First-principles data

Ge2CO6 [C222] by GGA-PBE -> volume per atom 14 Å3/atom
Ti [Fm-3m] by revPBE -> volume per atom 18 Å3/atom; vs expt.: Ti (P63/mmc): volume = 17.66 Å³/atom (diffraction)
ordered InP₀.₅As₀.₂₅Sb₀.₂₅ [Cm] by vdW-DF -> volume per atom 32 Å3/atom
MoGeSi [P2₁/m], +3% uniaxial strain along [100] by GGA-PBE -> volume per atom 15 Å3/atom
Li₂Cu₂NCl [Immm], +1% biaxial strain in the (010) plane by SevenNet-l3i5 (machine-learned potential) -> volume per atom 16 Å3/atom
zirconium platinum silicide (ZrPtSi) [Pnma] by r²SCAN -> volume per atom 16 Å3/atom; vs expt.: volume = 16.17 Å³/atom (295 K, diffraction)
zinc tin trioxide (ZnSnO₃) [R32], at 15 GPa by GGA-PBEsol -> volume per atom 11 Å3/atom
zinc tin nitride (ZnSnN₂) [P-6m2], +1% uniaxial strain along [1-100] by GGA-PBEsol -> volume per atom 13 Å3/atom
scandium indium oxide (ScInO₃) [R3c] by GGA-PBE -> volume per atom 13 Å3/atom
PbSnSbCl [Amm2] by AM05 -> volume per atom 30 Å3/atom
θ-tantalum mononitride by SevenNet-0 (machine-learned potential) -> volume per atom 11 Å3/atom; vs expt.: volume = 10.78 Å³/atom (diffraction)
Pb3CGe2 [I-4m2] by PET-OMat-S (machine-learned potential) -> volume per atom 28 Å3/atom